We ran PET-OMat-S (machine-learned potential) on Bi3Sb2Te (P-3m1) (remark: doubtful: it relaxed to a cell whose proportions differ from the given one's by over 8%) and found that its polycrystalline shear modulus in the Voigt-Reuss-Hill approximation is 16.48 GPa, its E_Hill is 44.32 GPa, its C11 is 76.85 GPa, its C12 is 42.27 GPa, its C13 is 39.21 GPa and its C33 is 48.86 GPa. When MgHf₂Ir (Fm-3m) is calculated with optB88-vdW, the formation energy per atom is -0.30 eV/atom. As measured, MoTe2 (P63/mmc) has a band gap of 1.0 eV (single crystal, resistivity versus temperature). When MoTe₂ (P-6m2) is calculated with mBJ, the calculated band gap is 1.07 eV. We ran WC on NaRbKAs (F-43m) and found that its N(E) within ~0.2 eV of E_F is 0.970 states/eV per atom and its ⟨v_F⟩ is 0.748 10⁵ m/s. We ran PBE0+SOC on InCdGaF₆ (P312) (+2.4% (0001) biaxial strain) and found that its calculated min. direct gap is 4.536 eV. We ran r²SCAN+rVV10 on Y5In (P4/mmm) and found that its N(E) within ~0.4 eV of E_F is 1.282 states/eV per atom. We ran HSE06+D3(BJ) on Zr₂PtS₃Se₃ (P3m1) and found that its bulk elastic modulus is 51 GPa. When TaNbPt₂S₆Se₂ (Cm) (-3% (001) biaxial strain) is calculated with r²SCAN+D3(BJ) (remark: without LO-TO splitting), the top zone-centre optical mode is 415 cm^-1. When ZrTaMo₂ (Fm-3m) is calculated with r2SCAN meta-GGA (remark: without LO-TO splitting), the top zone-centre optical mode is 225 cm^-1. We ran r²SCAN+rVV10 on BaRaPdO3 (C2/c) and found that its calculated band gap is 0.17 eV. Measurements on unstrained InGaS3 (P61) find a band gap of 2.73 eV (imaging spectroscopic ellipsometry). When InGaS₃ (Cmc2₁) (+1.5% (010) biaxial strain) is calculated with DFT-LDA, the calculated band gap is 1.30 eV. When InAlSb2 (P3m1) (-0.75% biaxial strain in the (0001) plane) is calculated with r²SCAN0, the calculated band gap is 1.98 eV. When Co₈Al₃C (P422) (lattice parameters set to W₈Al₃C values) is calculated with PBEsol+SOC, the magnetic moment is 0.93 μB per atom. We ran DFT-LDA on V₂NbSi₂ (P4/mbm) and found that its V/N is 13.5 Å3/atom. We ran optB88-vdW on TiRh₇ (Fm-3m) and found that its formation energy per atom is -0.34 eV/atom. We ran MACE-MPA-0 (machine-learned potential) on CaPtAs (P-6m2) and found that its formation energy per atom is -1.03 eV/atom. We ran LDA+U on NaCoF₆ (R-3) and found that its magnetic moment is 0.25 μB per atom. When Cd₄Hg₂S₄TeSe (P1) (+1.5% (001) biaxial strain) is calculated with SCAN, the calculated min. direct gap is 0.447 eV. When Ra₃Sr₃Se₂O₄ (P-1) (lattice parameters set to Ra₃Sr₃S₂O₄ values) is calculated with DFT (PBEsol), the wavenumber of the lowest-lying optical phonon at the Brillouin zone centre (negative if imaginary) is -44.63 cm^-1, the mean high-frequency relative permittivity is 4.961 and the static refractive index n(0) averaged over directions is 2.227. When CaFeF₆ (R-3) is calculated with r2SCAN meta-GGA (remark: doubtful: the average over energy may be far from the value at the Fermi level itself, and can even change the other way), the N(E) within ~0.2 eV of E_F is 0.660 states/eV per atom. When GaAl₅N₄P₂ (P3m1) (under 4.5 GPa) is calculated with DFT (PBEsol) (remark: without LO-TO splitting), the top zone-centre optical mode is 730 cm^-1. We ran r²SCAN+rVV10 on FeCu₂Ga₄ (I4/mmm) (remark: doubtful: a missing or small moment may come from starting with too little spin, or none) and found that its N(E) within ~0.2 eV of E_F is 0.435 states/eV per atom. We ran HSE06 hybrid DFT on MoN₂ (P6₃/mmc) (under 5 GPa) and found that its calculated band gap is 1.64 eV. We ran r2SCAN meta-GGA on Sc₄Sb₃Se (Pm-3m) and found that its volumetric mass density is 5.318 g cm⁻³, its mean nearest-neighbor separation is 2.899 Å, its lattice parameter a is 5.798 Å and its average nearest-neighbor distance at the 6-coordinate Sb site is 2.899 Å.